DFT results

| Compound | Symmetry | Case | observed | Method | Result |
|---|---|---|---|---|---|
| MoCu$_3$Te$_4$ | P$\bar{4}$3m | P replacing Te (PTe), substituted fraction x = 1/16 | - | DFT-PBEsol | DOS within ~0.4 eV of E$_F$ 0.596 states/eV per atom |
| HfAgGe$_2$ | P4/nmm | - | - | AM05 | DOS within ~0.4 eV of E$_F$ 0.406 states/eV per atom |
| YbOs2 | P63/mmc | Sr substituting for Yb, 1 in 12 | - | DFT-PBEsol | DOS within ~0.4 eV of E$_F$ 2.797 states/eV per atom |
| Zr$_2$WTi$_2$C$_5$ | R3m | neutral W vacancy defect (VW), periodic cell with 40 atoms | - | DFT-PBEsol | DOS within ~0.4 eV of E$_F$ 0.255 states/eV per atom |
| TaPd$_2$ | Immm | Pt replacing Pd (PtPd), substituted fraction x = 1/18 | - | optPBE-vdW | DOS within ~0.4 eV of E$_F$ 0.587 states/eV per atom |
| Hf$_5$N$_4$ | R$\bar{3}$m | - | - | MS-B86bl | DOS within ~0.4 eV of E$_F$ 0.412 states/eV per atom |
| Cu4O3 | I41/amd | - | ordered moment = 0.46 μB (for Cu, on Cu²⁺, the only magnetic site, by neutron diffraction, on a natural single crystal) | BEEF-vdW | DOS within ~0.4 eV of E$_F$ 0.416 states/eV per atom; near-E$_F$ spin polarization 9.64 %; largest atomic spin magnetic moment 0.305 Bohr magnetons |
| FeB-type TiB | - | O replacing B (OB), substituted fraction x = 1/16 | - | DFT (LDA) | DOS within ~0.4 eV of E$_F$ 0.535 states/eV per atom |
| La2IrPd | P4/mmm | Co substituting for Ir, 1 in 8 | - | vdW-DF3-opt1 | DOS within ~0.4 eV of E$_F$ 0.635 states/eV per atom |
| ZrRuSi | Cc | - | - | DFT (r2SCAN) | DOS within ~0.4 eV of E$_F$ 0.377 states/eV per atom |
| Y6Si2SbTe3 | P-1 | Ge substituting for Si, 1 in 6 | - | DFT (r2SCAN) | DOS within ~0.4 eV of E$_F$ 0.230 states/eV per atom |
| Ca$_2$RhIr$_3$Sn$_4$ | P$\bar{4}$m2 | neutral Sn vacancy defect (VSn) (site 2 of 3), periodic cell with 30 atoms | - | hybrid DFT (HSE06) | DOS within ~0.4 eV of E$_F$ 0.371 states/eV per atom |
| YRuZn$_2$ | I4/mmm | neutral Ru vacancy defect (VRu), periodic cell with 32 atoms | - | DFT (r2SCAN) | DOS within ~0.4 eV of E$_F$ 0.390 states/eV per atom |
| Ti$_2$PtSi$_2$ | P4/mbm | neutral Ti vacancy defect (VTi), periodic cell with 30 atoms | - | OFR2 | DOS within ~0.4 eV of E$_F$ 0.565 states/eV per atom |
| La$_5$InAl$_4$ | P4/mmm | neutral Al vacancy defect (VAl) (site 2 of 2), periodic cell with 40 atoms | - | DFT-PBEsol | DOS within ~0.4 eV of E$_F$ 0.681 states/eV per atom |
| Tb$_4$PtGa$_{12}$ | Im$\bar{3}$m | - | - | BEEF-vdW | DOS within ~0.4 eV of E$_F$ 1.306 states/eV per atom; near-E$_F$ spin polarization -75.43 %; largest atomic spin magnetic moment 5.648 Bohr magnetons |
| Y$_6$VO$_{12}$ | R$\bar{3}$ | neutral Cu interstitial (Cu$_{i}$), periodic cell with 38 atoms | - | DFT (r2SCAN) | DOS within ~0.4 eV of E$_F$ 0.073 states/eV per atom; near-E$_F$ spin polarization -98.34 %; total spin moment per cell 1 Bohr magnetons; largest atomic spin magnetic moment 0.604 Bohr magnetons |
| La$_2$Pd$_3$AuSb$_4$ | C222 | - | - | hybrid DFT (HSE06) | DOS within ~0.4 eV of E$_F$ 0.303 states/eV per atom |
| W2V2S2Te5Se | Cm | - | - | rev-vdW-DF2 | DOS within ~0.4 eV of E$_F$ 0.565 states/eV per atom |
| Y$_3$Si$_4$ | Cmcm | Ga replacing Si (GaSi) (next to 2 Si), substituted fraction x = 1/16 | - | hybrid DFT (HSE06) | DOS within ~0.4 eV of E$_F$ 0.320 states/eV per atom |
| HfTiVTa2C5 | Pm | - | - | r2SCAN+SOC | DOS within ~0.4 eV of E$_F$ 0.312 states/eV per atom |
| Ca$_3$YAu$_4$ | Im$\bar{3}$m | - | - | BEEF-vdW | DOS within ~0.4 eV of E$_F$ 0.660 states/eV per atom |
| Ti$_4$SnTe$_8$ | I$\bar{4}$m2 | neutral Te vacancy defect (VTe) (3-fold site), periodic cell with 26 atoms | - | DFT (LDA) | DOS within ~0.4 eV of E$_F$ 0.753 states/eV per atom; near-E$_F$ spin polarization 22.89 %; total spin moment per cell 5.469 Bohr magnetons; largest atomic spin magnetic moment 0.912 Bohr magnetons |
| V$_4$AuSiC$_2$ | P$\bar{6}$m2 | neutral vanadium-on-Au antisite, periodic cell with 32 atoms | - | hybrid DFT (HSE06) | DOS within ~0.4 eV of E$_F$ 0.473 states/eV per atom |
| CaGe$_2$ | P$\bar{3}$m1 | - | - | r2SCAN+SOC | DOS within ~0.4 eV of E$_F$ 0.202 states/eV per atom |
| Pd$_3$Sn | I4/mmm | - | - | AM05 | DOS within ~0.4 eV of E$_F$ 0.408 states/eV per atom |
| Au$_3$GaAl$_2$ | P2$_1$/m | neutral Ga-on-Al antisite (GaAl) (8-fold site), periodic cell with 24 atoms | - | rMS-RPBEl | DOS within ~0.4 eV of E$_F$ 0.263 states/eV per atom |
| Hf3Cu | P4/mmm | Zn substituting for Cu, 1 in 8 | - | DFT (r2SCAN) | DOS within ~0.4 eV of E$_F$ 0.870 states/eV per atom |
| YIn$_3$Te$_4$ | R$\bar{3}$m | - | - | DFT (r2SCAN) | DOS within ~0.4 eV of E$_F$ 0.274 states/eV per atom |
| Hf$_5$FeSb$_2$ | C2/c | Zn replacing Fe (ZnFe), substituted fraction x = 1/4 | - | DFT-PBEsol | DOS within ~0.4 eV of E$_F$ 0.928 states/eV per atom |
| MgRh$_2$In | P4/mmm | neutral In vacancy defect (VIn), periodic cell with 32 atoms | - | r2SCAN+SOC | DOS within ~0.4 eV of E$_F$ 0.494 states/eV per atom |
| Pt7NiSi8 | Pm | Fe substituting for Pt (site 7 of 7), 1 in 14 | - | vdW-DF-C09 | DOS within ~0.4 eV of E$_F$ 0.257 states/eV per atom |